Simulation summary

According to r2SCAN, LaLuO3 (R-3) has a volume per atom of 15.5 Å³/atom. According to r2SCAN, tetragonal Ba2SrWO6 (No. 87) has a volume per atom of 15.8 Å³/atom. According to HSE06, NaCdP (P63/mmc) has a volume per atom of 22.9 Å³/atom. At the PBEsol level, rhombohedral Rb3Sc2CrO6 (No. 166) shows a volume per atom of 13.8 Å³/atom. At the r2SCAN level, BaZn(O2)2 (I-42d) shows a volume per atom of 16.0 Å³/atom. At the r2SCAN+U level, rhombohedral CdFeO3 (No. 167) shows a volume per atom of 10.7 Å³/atom. According to r2SCAN, cubic barium rhodate (No. 221) has a volume per atom of 13.0 Å³/atom. In the lab, BaRhO3 (P63/mmc) shows a volume of 13.78 Å³/atom (diffraction). At the r2SCAN+rVV10 level, orthorhombic Na2Ca3Cl8 (No. 47) shows a volume per atom of 26.7 Å³/atom. According to r2SCAN, monoclinic Rb2K4O3 (No. 12) has a volume per atom of 22.9 Å³/atom. At the r2SCAN level, Li2Be(CO3)2 (R3) shows a volume per atom of 9.7 Å³/atom. At the r2SCAN level, tetragonal KMnBi (No. 129) shows a volume per atom of 31.4 Å³/atom. According to r2SCAN+rVV10, orthorhombic YbIn2Se4 (No. 66) has a volume per atom of 26.7 Å³/atom. According to r2SCAN, NaNi2Se2 (I4/mmm) has a volume per atom of 18.4 Å³/atom. At the HSE06+D3 level, SrI2 (Pnma) shows a volume per atom of 40.3 Å³/atom. In the lab, it shows a volume of 42.38 Å³/atom (diffraction). At the r2SCAN+U level, monoclinic K14Co8O23 (No. 8) shows a volume per atom of 17.2 Å³/atom. According to PBE, cubic Laves phase SrPd2 (Fd-3m) has a volume per atom of 20.8 Å³/atom. Experimentally, SrPd2 (Fd-3m) has a volume of 19.77 Å³/atom (diffraction). At the r2SCAN level, orthorhombic K2PtTe2 (No. 71) shows a volume per atom of 32.6 Å³/atom. According to r2SCAN+D4, monoclinic SiIF5 (No. 8) has a volume per atom of 19.1 Å³/atom. At the r2SCAN level, Tl3VO4 (Pmc21) (no spin) shows a volume per atom of 19.7 Å³/atom. According to r2SCAN+U, AgMoF4 (I41md) has a volume per atom of 15.3 Å³/atom. According to PBE, monoclinic copper thiochromite (No. 12) has a volume per atom of 16.1 Å³/atom. Experiment gives CuCr2S4 (Fd-3m) a volume of 16.91 Å³/atom (diffraction). At the r2SCAN+rVV10 level, trigonal cesium hexafluororhenate(IV) (No. 164) shows a volume per atom of 18.2 Å³/atom. According to r2SCAN, orthorhombic W4CoNiB4 (No. 47) has a volume per atom of 10.2 Å³/atom. At the rev-vdW-DF2 level, hexagonal Zr2BeP2 (No. 194) shows a volume per atom of 15.4 Å³/atom. At the r2SCAN level, B2 ZrPd (No. 221) shows a volume per atom of 18.6 Å³/atom. At the r2SCAN level, tetragonal Sr2CuTiO5 (No. 123) shows a volume per atom of 12.8 Å³/atom. According to PBE, monoclinic Li3CuC6 (No. 12) has a volume per atom of 9.9 Å³/atom. According to r2SCAN, tetragonal Zr2Hg3Ge2Te2 (No. 139) has a volume per atom of 24.6 Å³/atom. At the PBE level, CuSe3Br (Pmna) shows a volume per atom of 28.0 Å³/atom. In experiments on it, the volume is 24.80 Å³/atom (diffraction). At the r2SCAN level, tetragonal HfNb3Re4C2 (No. 99) shows a volume per atom of 14.3 Å³/atom. According to r2SCAN+U, iron metagermanate clinopyroxene (No. 15) has a volume per atom of 11.5 Å³/atom. In experiments on FeGeO3 (C2/c), the volume is 11.36 Å³/atom (diffraction). According to PBE, Zr2PdZn (Fm-3m) has a volume per atom of 18.9 Å³/atom.